Calculated properties

Within GGA-PBEsol, the (11-20) surface of AlGaAs2 (space group P3m1) (12.0 Å film) is found to have an E_surf of 0.68 J/m².

A two-dimensional structure of monoclinic AsPTe3 (space group C2/m) (2 layers) was studied in PBE+D3(BJ), where its electron affinity (EA) equals 4.04 eV.

trigonal ZrTiNbN3 (space group P3m1) was studied in MACE-MPA-0 (machine-learned potential), where its cell volume per atom equals 10.9 Å³/atom.

In the lab, bulk Zr0.5Ti0.5O2 (alloy, Pbcn) shows a band gap of 3.65 eV (diffuse reflectance at room temperature). a monoclinic ordered Zr0.5Ti0.5O2(100) slab (space group C2/m) (5.1 Å film) was studied in revPBE, where its computed band gap E_g equals 2.32 eV.

monoclinic TiTaNbAl9 (space group Cm) was studied in LDA, where its density of states within about 0.4 eV of the Fermi energy equals 0.267 states/eV per atom.

Within r²SCAN, orthorhombic ordered Hf0.5Ti0.5Ta0.5Nb0.5O4 (space group Cmm2) is found to have a density of states within about 0.4 eV of the Fermi energy of 0.334 states/eV per atom, a degree of spin polarisation around E_F of 80.92 % and a largest local magnetic moment (spin contribution) of 0.801 μB.

Within GGA-PBE, a neutral Al-on-Ga antisite (site 3 of 3) in Ga3AlP4 (space group P3m1) (32-atom cell, from the pure elements) is found to have a defect formation enthalpy ΔH_f of -0.45 eV.

A neutral Ru vacancy in RuCuAl4 (space group R-3m) (24-atom cell) was studied in GGA-PBEsol, where its density of states within about 0.4 eV of the Fermi energy equals 0.383 states/eV per atom.